According to r²SCAN, ScHf2N2 in Immm has an atomic volume of 14.0 Å^3/atom.
At the r²SCAN level, Y4ZrNi25 in Cmmm shows an atomic volume of 13.1 Å^3/atom.
At the r²SCAN level, Cu2MgZrO4 in P2/m shows an atomic volume of 12.6 Å^3/atom.
According to r²SCAN, GaSbTe in Pnma has an atomic volume of 31.5 Å^3/atom.
At the r²SCAN level, TiSi8N12 in P2_1/m shows an atomic volume of 10.7 Å^3/atom.
According to r²SCAN, Cd4B6O13 in I-43m has an atomic volume of 10.3 Å^3/atom.
At the HSE level, La3IrO6 in R-3c shows an atomic volume of 14.9 Å^3/atom.
According to HSEsol, Mg8Cd8Zn16GeTe31 in Cm has an atomic volume of 30.3 Å^3/atom.
At the r²SCAN level, NaPt8Si6 in P4/mmm shows an atomic volume of 16.9 Å^3/atom.
At the r²SCAN level, ordered TlGaSe0.5S1.5 in C2/c shows an atomic volume of 26.1 Å^3/atom.
According to r²SCAN, AlSi23C23N in P3m1 has an atomic volume of 10.3 Å^3/atom.
According to r2SCANh, aluminum tetraoxycarbide (Al4CO4) in P2_1 has an atomic volume of 11.8 Å^3/atom. In the lab, Al4CO4 (Cmc21) shows a volume of 12.46 Å³/atom (diffraction).
According to r2SCAN+rVV10, AsO2F in Cc has an atomic volume of 10.5 Å^3/atom.
According to r²SCAN, Co2NiGe3 in Pnma has an atomic volume of 13.1 Å^3/atom.
According to r²SCAN, Mn18Al27Si8 in P4mm (spin-restricted) has an atomic volume of 12.6 Å^3/atom.
At the r²SCAN level, La3CmW6O24 in P1 shows an atomic volume of 15.0 Å^3/atom.